Benchmark for ullmannite-type PdSbSe

### Volume
| source | value | notes |
|---|---|---|
| experiment | 21.02 Å³/atom | diffraction |
| experiment | 21.08 Å³/atom | diffraction |
| PET-OMat-S (machine-learned potential) | 22.07 Å³/atom | calculated |
| r2SCAN+rVV10 | 21.41 Å³/atom | calculated |
| GGA-PBEsol | 20.96 Å³/atom | calculated |
| PET-MAD-S 1.6 (machine-learned potential) | 21.84 Å³/atom | calculated |
| r²SCAN | 21.73 Å³/atom | calculated |
| MACE-MPA-0 (machine-learned potential) | 21.79 Å³/atom | calculated |
| optB86b-vdW | 21.65 Å³/atom | calculated |
| LDA | 20.48 Å³/atom | calculated |
| GGA-PBE | 22.07 Å³/atom | calculated |

### Density
| source | value | notes |
|---|---|---|
| experiment | 8.09 g/cm³ | milotaite, calculated from X-ray cell |
| GGA-PBE | 7.7 g/cm³ | calculated |
| r2SCAN+rVV10 | 7.94 g/cm³ | calculated |
| LDA | 8.3 g/cm³ | calculated |
| r²SCAN | 7.82 g/cm³ | calculated |
| optB86b-vdW | 7.85 g/cm³ | calculated |
| GGA-PBEsol | 8.11 g/cm³ | calculated |

### Lattice constant a
| source | value | notes |
|---|---|---|
| experiment | 6.318 Å | diffraction |
| experiment | 6.323 Å | - |
| experiment | 6.324 Å | diffraction |
| r²SCAN | 6.389 Å | calculated |
| GGA-PBEsol | 6.312 Å | calculated |